According to HISS, hexagonal strontium nickelate (#194) (-1.5% uniaxial strain along [1-100]) has a computed smallest direct gap of 3.847 eV.

According to revTPSS, Fe₃Co₂Mn (#164) has a density of states within about 0.2 eV of the Fermi level of 0.715 states/eV per atom, a spin polarisation near the Fermi level of 8.56 % and a largest spin moment on one atom of 2.667 μB.

At the r²SCAN level, Fe₅PtPdNi (#71) shows a net moment of 1.99 μB per atom.

According to SevenNet-0 (machine-learned potential), corundum-type V2O3 (R-3c) has a volume of 10.7 Å³ per atom. In the lab, it shows a volume of 9.91 Å³/atom (diffraction).

According to revTPSS, Pb₃Hg₂S₄Se (#119) has a hole mass (harmonic mean over directions) of 0.849 m_e.

According to MS1, nickel cyanamide (NiCN₂) (#63) has a volume of 10.0 Å³ per atom. When NiCN2 (P63/mmc) is measured, the volume is 9.98 Å³/atom (293 K, diffraction).

At the GGA-PBEsol level, FeNi₂Ag (#123) shows a lowest optical phonon at the zone centre (negative if imaginary) of 111.6 cm⁻¹.

At the LAK level, ordered Ba₂.₅Sr₀.₅Ti₂O₇ (#38) (at 3 GPa) shows a mean electron mass of 0.70 electron masses.

According to TM, PbCd₂ZnSe₄ (#1) has a hole mass (harmonic mean over directions) of 0.746 m_e.

At the HSE06 level, In₂CrO₆ (#121) (on the lattice of In2MoO6) shows a computed band gap of 2.70 eV.

At the r²SCAN level, Hf2ScN (P63/mmc) shows a density of states within about 0.2 eV of the Fermi level of 0.849 states/eV per atom.

At the HSE06 level, GaAl4P4Bi (R3m) shows a density of states within about 0.2 eV of the Fermi level of 0.049 states/eV per atom.

At the GGA-PBEsol level, SrZnIn (#12) shows an energy of formation of -0.37 eV per atom.

According to HSE06, MgPt₆Ga (#123) has a bulk modulus of 226 GPa.

At the LDA level, Sr₂ZrPt₃Sb₄ (#115) shows a density of states within about 0.2 eV of the Fermi level of 0.436 states/eV per atom.

At the HSE06 level, Ag3Pd5 (Imm2) shows a density of states within about 0.2 eV of the Fermi level of 0.529 states/eV per atom.

At the r²SCAN level, Co5Ni3 (Cmmm) shows a density of states within about 0.2 eV of the Fermi level of 0.851 states/eV per atom, a spin polarisation near the Fermi level of -70.04 % and a largest spin moment on one atom of 1.930 μB.

According to PET-OMAD-S (machine-learned potential), ordered Ta₀.₅Nb₀.₅C (#8) has a bulk modulus of 291 GPa.

According to r²SCAN, Ca₇As₃O₂ (#139) has a bulk modulus of 61 GPa.

At the r²SCAN level, Au₂CdGeSe₂Te₂ (#42) shows a density of 7.151 g/cm³, a mean distance to the nearest neighbour of 2.566 Å, a lattice constant a of 8.698 Å, a lattice constant b of 8.792 Å, a lattice constant c of 12.05 Å and a mean distance from the Au site to its 4 nearest neighbours of 2.657 Å.

At the GLLB-SC level, BeZn₃Se₄ (#215) (-3% uniaxial strain along [001]) shows a hole mass (harmonic mean over directions) of 0.396 m_e.

At the MS-PBEl level, Co2PtCu2Al3 (Pmm2) shows a computed band gap of 0.00 eV.

According to PBEsol+DMFT, RbRuS₂ (#15) (at 1.5 GPa) has a largest lasting moment of a d shell in the paramagnet of 0.271 μB, a largest instantaneous moment of a d shell of 1.610 μB and a mass enhancement of the quasiparticles of 1.181.

According to GGA-PBEsol, gadolinium orthoniobate (GdNbO₄) (#15) (-2% uniaxial strain along [010]) has a lattice constant a of 7.080 Å, a lattice constant b of 10.81 Å, a lattice constant c of 5.107 Å, a density of 7.073 g/cm³, a mean distance to the nearest neighbour of 1.959 Å and a shortest distance from Gd to its first shell of neighbours of 2.335 Å. When GdNbO4 (C2/c) is measured, b = 11.09 Å (diffraction, on the paper's own axes).

At the PET-OMat-S (machine-learned potential) level, Sn8GeC7 (P-4) shows a volume of 21.2 Å³ per atom.

According to GGA-PBEsol, CaFeRhP₂ (#22) (F222 order) (remark: doubtful: it relaxed to a cell whose proportions differ from the given one's by over 8%) has an energy of formation of -0.99 eV per atom.

At the MACE-MPA-0 (machine-learned potential) level, FePt6Ag (P4/mmm) shows an elastic constant C44 of 93.69 GPa, a Poisson's ratio (Hill average) of 0.348, a longitudinal speed of sound in a polycrystal of 4.150 km/s, a transverse speed of sound in a polycrystal of 2.004 km/s and an elastic Debye temperature of 269.5 K.

At the GGA-PBEsol level, SrGa₂AsPO₇ (#146) (on the lattice of CaGa2AsPO7) shows a computed smallest direct gap of 3.682 eV.

According to r²SCAN, Pb₂SiGe₂ (#8) (+2% uniaxial strain along [100]) has a lattice constant a of 23.12 Å, a lattice constant b of 4.221 Å, a lattice constant c of 6.176 Å, a density of 6.726 g/cm³, a mean distance to the nearest neighbour of 2.552 Å and a shortest distance from Ge to its first shell of neighbours of 2.420 Å.

According to HSE12s, Cs2LiYI6 (Fm-3m) has a computed band gap of 4.07 eV.

At the MACE-MPA-0+D3(BJ) (machine-learned potential) level, CaZn₂O₃ (#156) shows a lowest optical phonon at the zone centre (negative if imaginary) of 51.07 cm⁻¹.

At the GGA-PBEsol level, FePdAl₂ (#123) shows a lowest optical phonon at the zone centre (negative if imaginary) of 147.3 cm⁻¹.